Simulation summary

The point defect P_Se (site 2 of 8) in Pt5Se8Te2 in P3m1, #156 (site fraction 1/32) was studied in HSE06+D3(BJ), where its near-Fermi-level density of states (DOS, window half-width ≈ 0.4 eV) equals 0.176 states/eV per atom. Within rev-vdW-DF2, Al substituting for Mo in a sheet of NbMoS4 (under +4% of biaxial strain in its plane, 25% Al) is found to have a near-Fermi-level density of states (DOS, window half-width ≈ 0.4 eV) of 0.426 states/eV per atom. a (10-10)-oriented MoVSi surface in P-62m, #189 (23.0 Å thick layer) was studied in DFT-HSE06, where its near-Fermi-level density of states (DOS, window half-width ≈ 0.2 eV) equals 0.349 states/eV per atom. The point defect v_Nb⁰ (site 4 of 4) in InNb15 in Pm-3m, #221 (32-atom supercell, In-rich conditions) was studied in N12 (remark: doubtful: it includes the strain energy of another functional's geometry), where its E_form equals 2.93 eV. The point defect H_i⁰ in RhBa6Sb2 in P31m, #157 (27-atom supercell, referenced to the pure elements) was studied in vdW-DF3-opt1 (remark: doubtful: it includes the strain energy of another functional's geometry), where its E_form equals -0.76 eV. Within SOGGA, Sc2Zr2N3 in C2/m is found to have a near-Fermi-level density of states (DOS, window half-width ≈ 0.2 eV) of 0.380 states/eV per atom. Within DFT-r2SCAN, the point defect O_i⁰ in Ga2In4PdLa in P4/mmm, #123 (32-atom supercell, referenced to the pure elements) is found to have an E_form of -2.66 eV. Within DFT-r2SCAN, the point defect v_Sn⁰ in Sr6SiSn2 in P31m, #157 (27-atom supercell, referenced to the pure elements) is found to have an E_form of 2.89 eV. a (010)-oriented TbH2O2Cl surface in P2_1/m, #11 (3.6 Å thick layer) was studied in DFT-PBEsol (remark: not the ground state), where its net magnetization equals 1.00 μB/atom. Within DFT-r2SCAN, In substituting for Mg (site 1 of 3) in CaMg5As4 in P-3m1 (1 in 35) is found to have a length of lattice vector a of 4.314 angstrom, a unit-cell parameter c of 13.88 angstrom, a ⟨d⟩ from the doped site to its 6 NNs of 3.012 angstrom and a change in average atomic volume of 0.654 %. BiBa2Sb3 in C2/m, #12 was studied in DFT-PBEsol, where its near-Fermi-level density of states (DOS, window half-width ≈ 0.4 eV) equals 0.463 states/eV per atom, its G_VRH equals 8.56 GPa, its isotropic Young's modulus in the Voigt–Reuss–Hill (VRH) scheme equals 24.09 GPa, its νH equals 0.406, its longitudinal sound velocity vl (polycrystalline) equals 2.745 km/s and its polycrystalline transverse sound velocity equals 1.090 km/s. In substituting for Sn in ScFe2SnO6 in R3 (1 in 4) was studied in DFT-PBEsol, where its near-Fermi-level density of states (DOS, window half-width ≈ 0.4 eV) equals 0.639 states/eV per atom, its spin polarization near EF equals 2.28 %, its total magnetization of the cell equals 0.295 μB and its largest local magnetic moment (spin contribution) equals 3.490 μB. a (110)-oriented AlAu2Sc surface in Fm-3m, #225 (6.9 Å thick layer) was studied in DFT-HSE06, where its calculated band gap equals 0.00 eV. Experiment gives bulk AlAu2Sc (Fm-3m) a band gap of 0 eV (a metal, no gap). The point defect Fe_In (site 2 of 3) in In3P2As in P-4m2, #115 (site fraction 1/24) was studied in r2SCAN+rVV10, where its calculated maximum bandgap in the neighbourhood of the Fermi energy equals 0.412 eV and its calculated energy separation between the highest filled and lowest empty states equals 0.412 eV. The point defect N_i⁰ in CrVTi4N6 in C2/m, #12 (24-atom supercell, referenced to the pure elements) was studied in DFT-PBEsol, where its E_form equals 3.35 eV. W substituting for Nb in Zr2NbSi2 in P4/mbm (1 in 6) was studied in PET-OMat-S (machine-learned potential), where its substitution energy equals 0.64 eV. Within DFT-r2SCAN, Sn substituting for In in Sc2InAlC in P4/mmm (1 in 6) is found to have a near-Fermi-level density of states (DOS, window half-width ≈ 0.4 eV) of 0.296 states/eV per atom. Within SG4, WLiRbO4 in I-4, #82 is found to have an average electron effective mass of 0.66 m₀. Within DFT-PBEsol, a (11-20)-oriented UKF6 surface in R-3, #148 (3.8 Å thick layer) is found to have an average nearest-neighbor distance of 2.138 angstrom, a separation of the film's two opposite outermost atomic planes of 2.790 angstrom and a minimum distance between any two atoms of 2.068 angstrom. Within DFT-r2SCAN, Rh10SiGe5 in Pm, #6 is found to have a calculated density of 10.49 g/cm^3, an average nearest-neighbor distance of 2.412 angstrom, a length of lattice vector a of 5.470 angstrom, a unit cell dimension b of 3.926 angstrom, a unit-cell parameter c of 10.47 angstrom and a β (conventional cell) of 90.03 deg. InNa5O4 in Pmmn, #59 was studied in DFT-PBEsol, where its formation energy per atom equals -1.41 eV per atom. Within DFT-PBEsol, Se substituting for N (site 1 of 7) in ZrTi5NbN7 in Cm (1 in 21) is found to have a near-Fermi-level density of states (DOS, window half-width ≈ 0.4 eV) of 0.428 states/eV per atom. a (100)-oriented Ag2SrTe2 surface in I4/mmm, #139 (6.3 Å thick layer) was studied in DFT (LDA), where its WF equals 3.65 eV. Within DFT-PBEsol, a (11-20)-oriented Ga6Hf10C surface in P-31m, #162 (7.9 Å thick layer) is found to have a WF of 4.52 eV.